First-principles data

| compound | space group | system | method | remark | result | measured |
|---|---|---|---|---|---|---|
| Al₂In₃AsSb₄(112̄0) surface | R3m, no. 160 | 4.4 Å thick layer | PBE+D3(BJ) | - | electron affinity 3.63 eV | - |
| hexagonal WO₃ | P6/mmm, no. 191 | - | BLYP | - | atomic volume 15.8 Å³ per atom | volume 14.99 Å³/atom (diffraction) |
| AlLiO₂(0 0 1) surface | P4₁2₁2, no. 92 | 6.3 Å thick layer | GGA-PBE | - | electron affinity 2.47 eV | - |
| Pt2Si3 | P63/mmc | Zn substituting for Pt, 1 in 12 | SevenNet-0 (machine-learned potential) | - | energy of substitution 1.68 eV | - |
| WSeS | P1̄, no. 2 | Bi_{Se} center (site 1 of 2), sublattice concentration 1/8 | PBE+D3(BJ) | - | a 3.216 angstrom; b-axis length 5.565 angstrom; length of lattice vector c 13.20 angstrom; average distance from the dopant site to its 3 nearest neighbors 2.874 angstrom; atomic volume change ΔΩ/Ω0 2.703 % | - |
| CaC2-type LaC₂(1 1 0) surface | - | 5.5 Å thick layer | GGA-PBEsol | - | DOS near EF (about ±0.2 eV) 0.325 states/eV per atom | - |
| TiO₂ | - | thin film exposing the (101) face, thickness ~10 Å, S replacing the outermost O atoms | GGA-PBEsol | - | mean NN distance 1.903 angstrom; height difference Δz between the highest and lowest atoms 10.17 angstrom; nearest-neighbour distance from a substitution site to the rest of the slab 2.261 angstrom | - |
| α-quartz SiO2 | P3221 | (0001) surface, 7.3 Å film | DFT-LDA | - | ionization potential (IP) 8.51 eV | SiO2 (amorphous): ionisation energy 9.4 eV |
| monoclinic InGaO3 | C2/m | (100) surface, 12.7 Å film | PBEsol+D3 | doubtful: it includes the strain energy of another functional's geometry | surface energy 0.78 J/m² | - |
| Al4P3As | R3m | - | r²SCAN | - | a 3.905 angstrom; length of lattice vector c 38.27 angstrom; volumetric mass density 2.719 g/cm3; mean NN distance 2.378 angstrom; average distance from As to its 4 nearest neighbors 2.426 angstrom | - |
| BiSbTe3 | R3m | - | r²SCAN | - | calculated minimum direct band gap 0.241 eV | - |
| MoWS₂Te₂ | P6̄m2, no. 187 | neutral V_{S} center, periodic cell with 24 atoms | PBE0 | - | calculated widest DOS gap near the Fermi level EF 0.589 eV; calculated E_LUMO − E_HOMO 0.589 eV; net spin magnetisation per cell 0.003 μ_B; highest spin magnetic moment among all atomic sites 0.006 μ_B | - |
| AlInMgO₄(112̄0) surface | R3m, no. 160 | 6.6 Å thick layer | GGA-PBE | - | surface energy 1.11 J/m² | - |
| BiPbTi₂O₆ | R3, no. 146 | - | DFT-LDA | doubtful: it includes the strain energy of another functional's geometry | formation energy from the elements -2.49 eV/atom | - |
| AlFe₂Mn | Immm, no. 71 | Pb_{Al} center, in-plane biaxial strain of +0.75%, (100) orientation (pseudocubic {110}), 1-in-8 substitution | GGA-PBEsol | - | net spin magnetisation per cell 0.901 μ_B; highest spin magnetic moment among all atomic sites 2.281 μ_B | - |
| Bi₂Li₉Sb | Immm, no. 71 | - | r²SCAN | - | hole effective mass (harmonic mean over directions) 0.256 m₀; largest normal-mode wavenumber at the simulation cell's Brillouin-zone center 392.2 1/cm; mixing energy relative to Li₃Bi and Li₃Sb in the Fm3̄m structure 1.202 meV per atom | - |
| Mo3ReS8 | Pmm2 | neutral Re-on-Mo antisite (site 1 of 3), 24-atom cell | PBE+D3(BJ) | - | DOS near EF (about ±0.4 eV) 0.228 states/eV per atom | - |
| NbYO₄ | P2₁, no. 4 | - | GGA-PBEsol | - | hole effective mass (harmonic mean over directions) 1.729 m₀ | - |
| CdPbSe₂ | R3̄m, no. 166 | neutral V_{Pb} center, 28-atom cell, chemical potentials of the pure elements | PET-MAD-S 1.6 (machine-learned potential) | - | ΔEf 1.89 eV | - |
| InSc₃N₄ | Pmmm, no. 47 | neutral Liᵢ center, 32-atom cell, chemical potentials of the pure elements | AM05 | doubtful: it includes the strain energy of another functional's geometry | ΔEf 2.46 eV | - |
| GaB₅As₆ | Cm, no. 8 | neutral Ga_{B} center (site 4 of 5), 36-atom cell, chemical potentials of the pure elements | MACE-MPA-0 (machine-learned potential) | - | ΔEf 0.84 eV | - |
| ZrHfSi₂O₈ | I4̄, no. 82 | Ge_{Si} center (site 1 of 2), sublattice concentration 1/4 | GGA-PBE | - | a 4.796 angstrom; length of lattice vector c 10.59 angstrom; average distance from the dopant site to its 4 nearest neighbors 1.777 angstrom; atomic volume change ΔΩ/Ω0 1.735 % | - |
| MnCrTe₂(101̄0) surface | P3̄m1, no. 164 | 14.2 Å thick layer | GGA-PBE | - | workfunction 4.43 eV | - |
| MoW₃S₈ | Cm, no. 8 | - | MACE-MPA-0+D3(BJ) (machine-learned potential) | - | atomic volume 17.7 Å³ per atom | - |